Simulation summary

compound	space group	system	functional	remark	result	expt.
MoGeSi	Cmmm	+2.4% strain along the [001] axis, no transverse cell relaxation	revPBE	-	electronic density of states near the Fermi level (within about 0.2 eV) 0.140 states/eV per atom	-
Mo3AlC2 MAX phase	-	in the unit cell of Ta3AlC2	DFT-PBE	-	computed band gap 0.00 eV	-
alpha-quartz germania	-	-	DFT-PBE	-	energy relative to the P3221 phase 0.00 meV/atom	-
intermetallic FeCo2Mn	Pmmm	-	DFT-PBEsol	-	net magnetization 0.65 μB per atom	-
tantalum tungsten chromium carbide (TaWCrC)	P-3m1	+1.2% uniaxial strain parallel to [0001]	DFT (LDA)	-	mean atomic volume 12.6 A^3/atom	-
MoSi	P213	-	TPSS	doubtful: it includes the strain energy of another functional's geometry	formation energy from the elements -0.40 eV/atom	-
Cd4SSe2Te	Pmm2	-1% uniaxial strain parallel to [010]	revPBE	-	computed minimum direct energy gap 0.598 eV	-
Mo3CrN4	P2/m	+1% biaxial strain in the (001) plane	LAK	doubtful	electronic density of states near the Fermi level (within about 0.2 eV) 0.496 states/eV per atom	-
wurtzite InP	P63mc	-	DFT-PBE	-	cell parameter a 4.207 Å; unit cell dimension c 6.902 Å; density 4.578 g/cm3; mean distance to the closest neighbouring atom 2.578 Å; shortest In nearest-neighbor distance 2.578 Å	InP (P63mc): a = 4.142, c = 6.801 Å (nanostructure, X-ray diffraction); InP (cubic, F-43m): density = 4.81 g/cm³ (300 K)
intermetallic Au2Ag3In5Ga2	Cm	-	optB88-vdW	-	electronic density of states near the Fermi level (within about 0.4 eV) 0.322 states/eV per atom	-
HfNb2CN2	P3m1	-	MACE-MPA-0 (machine-learned potential)	-	mean atomic volume 11.3 A^3/atom	-
lanthanum scandium aluminum oxide (LaScAl2O6)	P-3m1	-	rVV10	-	computed band gap 3.52 eV	-